Simulation summary

Crystal  Symmetry  System  Functional  Remark  Result  lab value
Ba2AuInO4  P4/mmm  Hg_Au, site fraction 1/4  DD-r2SCANH  doubtful  theoretical largest energy gap near the Fermi level 1.470 eV  -
Ba2ZrTiO6  Fm-3m  neutral Zr_Ba, 30 atoms/cell  HSE  doubtful: the cell isn't fully relaxed  theoretical largest energy gap near the Fermi level 2.557 eV; theoretical HOMO-LUMO energy gap ΔEHL 1.090 eV; cell spin magnetic moment 2 Bohr magnetons; largest single-site spin moment (m_max) 0.739 Bohr magnetons  undoped Ba2ZrTiO6 (alloy, Pm-3m): band gap 3.3 eV (diffuse reflectance)
Cd2Zn4S3Te3  P3m1  -  HSE  -  theoretical largest energy gap near the Fermi level 0.801 eV; theoretical HOMO-LUMO energy gap ΔEHL 0.801 eV  -
VMoF6  R-3  neutral v_V, 32 atoms/cell  GW (G₀W₀@r2SCAN)  -  theoretical largest energy gap near the Fermi level 1.583 eV; theoretical HOMO-LUMO energy gap ΔEHL 1.583 eV  -
MgZn2Te3  P21  Ca_Mg, site fraction 1/4  DD-r2SCANH  -  theoretical largest energy gap near the Fermi level 2.839 eV; theoretical HOMO-LUMO energy gap ΔEHL 2.839 eV  -
Mg3SSe2  Cc  Cl_S, site fraction 1/6  GGA-PBEsol  -  theoretical largest energy gap near the Fermi level 2.569 eV; theoretical HOMO-LUMO energy gap ΔEHL 0.000 eV  -
CuCNS  P63mc  -  DD-PBE0  -  theoretical largest energy gap near the Fermi level 3.480 eV; theoretical HOMO-LUMO energy gap ΔEHL 3.480 eV  band gap 3.6 eV
Cs2SbOF5  I4mm  Rb substituting for Cs, 1 in 8  HSE  -  theoretical largest energy gap near the Fermi level 5.138 eV; theoretical HOMO-LUMO energy gap ΔEHL 5.138 eV  -
cubic Na3PSe4  I-43m  Te substituting for Se, 1 in 16  r²SCAN  -  theoretical largest energy gap near the Fermi level 1.401 eV; theoretical HOMO-LUMO energy gap ΔEHL 1.401 eV  -
tavorite LiFeSO4F  -  neutral V_Fe (site 1 of 2), 32 atoms/cell  HSE  -  theoretical largest energy gap near the Fermi level 1.804 eV; theoretical HOMO-LUMO energy gap ΔEHL 0.572 eV; cell spin magnetic moment 6 Bohr magnetons; largest single-site spin moment (m_max) 4.143 Bohr magnetons  -
inverse perovskite rubidium auride oxide  -  -  HSE  -  theoretical largest energy gap near the Fermi level 1.054 eV; theoretical HOMO-LUMO energy gap ΔEHL 1.054 eV  -
In4Al3As6Sb  Cm  -  N12-SX  -  theoretical largest energy gap near the Fermi level 0.936 eV; theoretical HOMO-LUMO energy gap ΔEHL 0.936 eV  -